Simulation summary

LiAlTe2 [P3m1]
functional: vdW-DF3-opt1
average volume per atom: 26 Å³/atom

SnZnS2 [C2]
functional: optB88-vdW
average volume per atom: 24 Å³/atom

IrCuAl2 [P-6m2]
functional: LDA
average volume per atom: 13 Å³/atom

ScAgS2 [P3m1]
functional: LDA
average volume per atom: 19 Å³/atom

Ta3In [P4/mmm], -1.2% biaxial strain in the (100) plane
functional: r²SCAN
average volume per atom: 19 Å³/atom

rutile-type RuO2, under uniaxial strain of +1% in the [100] direction
functional: PBEsol
average volume per atom: 10 Å³/atom
experiment: unstrained RuO2 (P42/mnm): volume 10.46 Å³/atom (diffraction)

Pt7Ni2 [P-31m]
functional: HSE06
average volume per atom: 15 Å³/atom

Cu3SbS4 [P-43m], under uniaxial strain of -1.2% in the [111] direction
functional: r²SCAN
average volume per atom: 19 Å³/atom
experiment: unstrained Cu3SbS4 (I-42m): volume 19.49 Å³/atom (diffraction)

BaSrIn2N2 [Imma]
functional: r²SCAN
average volume per atom: 22 Å³/atom

MgRuGa [Cmcm]
functional: r2SCAN+SOC
average volume per atom: 16 Å³/atom

MgYPd4 [F-43m]
functional: PET-OMat-S (machine-learned potential)
average volume per atom: 18 Å³/atom

CsKBi2O4 [C2]
functional: r2SCAN+D3(BJ)
average volume per atom: 21 Å³/atom

TaNbMo [I4/mmm]
functional: SevenNet-0 (machine-learned potential)
average volume per atom: 17 Å³/atom

CaZn2P2 [P-3m1]
functional: PET-OMat-S (machine-learned potential)
average volume per atom: 19 Å³/atom
experiment: volume 19.31 Å³/atom (diffraction)

MgCdZn [Imma]
functional: WC
average volume per atom: 18 Å³/atom

Hf5BN4 [I4/m], under an applied pressure of 6 GPa
functional: PBEsol
average volume per atom: 12 Å³/atom